First-principles data

Crystal & Symmetry & System & Functional & Remark & Result & expt. \\
\hline
CaGaIr2Si (100) & P4/nmm & 6.2 Å thick film & SCAN+rVV10 & doubtful: it includes the strain energy of another functional's geometry & surface energy 1.87 J/m² & - \\
ordered In0.375Ga0.125Al0.5N & Pm & neutral vacancy on the aluminum sublattice (site 3 of 4), 32-atom supercell, elemental reference states & r2SCAN & - & formation energy 9.11 eV & - \\
AlRu2Sc8 & Cm & tungsten at the scandium position (5-fold site), on 1 of 24 sublattice sites & LDA & - & density of states within about 0.4 eV of the Fermi level 0.900 states/eV per atom & - \\
As4Ga4HgSe & R3m & sulfur at the selenium position, on 1 of 4 sublattice sites & r2SCAN & doubtful & substitution energy -0.16 eV & - \\
ferroelectric LiNbO3 & R3c & - & PBEsol & - & formation energy -2.68 eV per atom & formation enthalpy = -1342 kJ/mol, or -2.782 eV/atom (rhombohedral, powder, 298 K, oxide melt solution calorimetry with thermochemical cycle) \\
C2Mo3N2Ta & P-6m2 & chlorine at the carbon position, on 1 of 8 sublattice sites & PBEsol & - & density of states within about 0.4 eV of the Fermi level 0.298 states/eV per atom & - \\
LaSbP2 & Cm & - & r2SCAN & - & lattice constant a 11.37 Å; lattice constant b 3.999 Å; lattice constant c 4.359 Å & - \\
Y2RuCoSi2 & P-4m2 & neutral Y vacancy, 24-atom cell, from the pure elements & r2SCAN+rVV10 & doubtful: it includes the strain energy of another functional's geometry & formation energy 3.63 eV & - \\
wolframite-type magnesium tungstate & P2/c & arsenic at the tungsten position, on 1 of 8 sublattice sites & SOGGA11 & - & net spin moment of the cell 1 μB; largest spin moment on one atom 0.337 μB & - \\
La4PPdSe2 & P2/m & - & LAK & doubtful: it includes the strain energy of another functional's geometry & formation energy -1.71 eV per atom & - \\
ordered In0.5Ga0.5Se0.125Te0.875 & Pm & aluminum at the gallium position (site 2 of 4), on 1 of 8 sublattice sites & r2SCAN+D3(BJ) & - & lattice constant a 7.188 Å; lattice constant b 4.154 Å; lattice constant c 17.42 Å; mean distance from the doped site to its 4 nearest neighbours 2.669 Å; change in volume per atom 0.201 % & - \\
CeCuOS & P4/nmm & neutral sulfur self-interstitial, 32-site supercell & PBEsol & - & density of states within about 0.4 eV of the Fermi level 1.647 states/eV per atom; spin polarisation near the Fermi level 61.70 %; net spin moment of the cell 5.533 μB; largest spin moment on one atom 0.656 μB & - \\